Calculated properties

Crystal  Space group  Case  Method  Remark  V/N [Å³/atom]  measured
rhombohedral La1 Mg2 O6 Ta1  R-3, No. 148  under 10 GPa pressure  rMS-RPBEl  -  12  -
tetragonal Co1 Ni2 Sn1  P4/mmm, No. 123  -  DFT (PBEsol)  -  12  -
cubic Sr1 Zn5  F-43m, No. 216  -  PET-OMat-S (machine-learned potential)  -  20  Sr1 Zn5 (Pnma): volume = 19.59 Å³/atom (diffraction)
tetragonal Ru1 Ti3 Zn2  P4/mmm, No. 123  -  MACE-MPA-0 (machine-learned potential)  -  15  -
monoclinic Ag2 Se3 Sn1 Te1 Zn1  Cm, No. 8  -  DFT (PBEsol)  -  27  -
tetragonal Al2 Co4 Mo1 Ta1  P4/mmm, No. 123  (001) biaxial strain, ε = -1.5%  MACE-MPA-0 (machine-learned potential)  -  13  -
trigonal Al2 In1  P-3m1, No. 164  (0001) biaxial strain, ε = -2%  DFT (PBEsol)  -  19  -
Li4H16As3PC4O12  P1  -  MACE-MPA-0+D3(BJ) (machine-learned potential)  -  11  -
orthorhombic Cu1 Pt4 Rh1 Ti6  Cmmm, No. 65  -  DFT (PBEsol)  doubtful: it relaxed to a cell whose proportions differ from the given one's by over 8%  15  -
monoclinic Fe2 Ir1 Rh6 Ti3  C2/m, No. 12  -  DFT (PBEsol)  -  13  -
tetragonal Au1 Co2 Sn1  P4/mmm, No. 123  (100) biaxial strain, ε = +2%  PET-OMat-S (machine-learned potential)  -  15  -
tetragonal C24H20Si  P-421c, No. 114  (110) biaxial strain, ε = -1%  HSE06+D3  -  10  unstrained C24H20Si (P-421c): volume = 10.29 Å³/atom (293 K, diffraction)
orthorhombic Mg1 Se3 Sn3 Te1  Pmm2, No. 25  -  r2SCAN meta-GGA  -  27  -
monoclinic C13H10N4O5  C2, No. 5  -  HSE06+D3  -  10  volume = 9.89 Å³/atom (120 K, diffraction)
hexagonal Sn2 Ta1  P6222, No. 180  -  r2SCAN meta-GGA  -  21  Sn2 Ta1 (Fddd): volume = 22.04 Å³/atom (diffraction)
hexagonal Cl3 Np1  P63/m, No. 176  -  AM05+U  -  26  volume = 25.36 Å³/atom (diffraction)